DFT results

AlB2InSb4 (Cm), (010) surface plane, 6.1 Å film
functional: GGA-PBEsol
ionization potential (IP): 3.98 eV

K2PPb2Sb (P3m1), (11-20) surface plane, 6.7 Å film
functional: GGA-PBE
ionization potential (IP): 3.45 eV

Cu3In2O6Sc (C2/m), (010) surface plane, 9.8 Å film
functional: GGA-PBEsol
ionization potential (IP): 4.46 eV

α-OPb, 2D slab, 2 layers
functional: LDA
ionization potential (IP): 4.64 eV

Al5As2P3 (Imm2), (100) surface plane, 5.9 Å film
functional: r²SCAN
ionization potential (IP): 5.67 eV

S2Zr, neutral V(S) in a sheet, under -0.75% of biaxial strain in its plane, 36-atom cell
functional: HSE06
ionization potential (IP): 5.13 eV

antifluorite Rb2S, (111) surface plane, 18.1 Å film
functional: PBE+D4
ionization potential (IP): 2.86 eV

gamma-GaSe, 2D slab, 2 layers
functional: LDA
ionization potential (IP): 5.70 eV
measured: GaSe (P-6m2): ionisation energy 5.4 eV (ultraviolet photoemission in ultrahigh vacuum)

Cd3SeTe2 (Imm2), (010) surface plane, 13.8 Å film
functional: GGA-PBE
ionization potential (IP): 5.35 eV

thortveitite-type As2Cd2O7 (C2/m), (110) surface plane, 11.1 Å film
functional: GGA-PBE
ionization potential (IP): 7.27 eV

CdMgS2, slab model of the (11-20) surface, about 8 Å thick ({110} on the underlying cubic axes), with Te for the outermost S
functional: HSE06@PBE
ionization potential (IP): 5.50 eV

ZrSiN2F2 (Fdd2), (010) surface, 9.8 Å film
functional: GGA-PBEsol
ionization potential (IP): 6.16 eV